Simulation summary

At the DFT-LDA level, Zr3Ti3AgIn (R3) shows a volume of 18.4 Å³/atom.
According to BLYP, ScZrRuPt (#216) (+2% biaxial strain in the (001) plane) has a volume of 18.6 Å³/atom.
According to r2SCAN meta-GGA, Sr3Al2O6 (I4/mmm) (-0.8% biaxial strain in the (001) plane) has a volume of 12.8 Å³/atom.
At the HSE06 hybrid DFT level, InGa3P3As (#156) shows a volume of 22.3 Å³/atom.
At the r2SCAN meta-GGA level, NbNi4 (#87) shows a volume of 11.8 Å³/atom.
According to OFR2, TiNbZn2 (#123) (+1% uniaxial strain along [100]) has a volume of 15.2 Å³/atom.
According to vdW-DF3-opt2, ordered Mg0.5Cd0.5Se (#123) has a volume of 21.7 Å³/atom.
At the r2SCAN meta-GGA level, Au2In2Sb (#164) (-1.5% uniaxial strain along [11-20]) shows a volume of 24.1 Å³/atom.
According to GGA-PBEsol, CaCu2Ga3 (#191) has a volume of 16.4 Å³/atom.
According to GGA-PBEsol, ordered Ca0.75Sr0.25O (#65) has a volume of 14.5 Å³/atom.
At the GGA-PBEsol level, ScCuS2 (#166) shows a volume of 21.1 Å³/atom. In experiments on ScCuS2 (P3m1), the volume is 18.40 Å³/atom (diffraction).
According to HSE12+SOC, TiMoCAs (P63mc) has a volume of 12.8 Å³/atom.
According to GGA-PBEsol, ordered In0.5Al0.5P (#160) has a volume of 22.8 Å³/atom.
At the r2SCAN+D3(BJ) level, ZrNbGe2Sb2 (P4mm) (-1% biaxial strain in the (001) plane) shows a volume of 19.5 Å³/atom.
At the GGA-PBEsol level, HfNbGe2 (R-3m) shows a volume of 18.4 Å³/atom.
According to GGA-PBEsol, ordered Al0.75Ga0.25O (#1) (-1.2% uniaxial strain along [001]) has a volume of 14.8 Å³/atom.
At the GGA-PBEsol level, Co4AlIn2Ge (#47) shows a volume of 13.2 Å³/atom.
According to HSE06 hybrid DFT, FeAl2 (#70) has a volume of 12.4 Å³/atom.
According to PET-MAD-S 1.6+D3(BJ) (machine-learned potential), CdZn7Te8 (P3m1) has a volume of 28.7 Å³/atom.
At the r2SCAN+D3(BJ) level, YBiSbInO6 (#146) (at 2 GPa) shows a volume of 14.9 Å³/atom.
At the r2SCAN+D3(BJ) level, ordered Mo0.4W0.6C (#38) shows a volume of 10.3 Å³/atom.
According to PBEsol+SOC, ordered Al0.5Ga0.5 (#166) has a volume of 16.7 Å³/atom.
At the GGA-PBEsol level, BeZn2Te3 (#36) shows a volume of 25.8 Å³/atom.
At the PET-OMAD-S (machine-learned potential) level, Sr2PtZn (#38) shows a volume of 27.4 Å³/atom.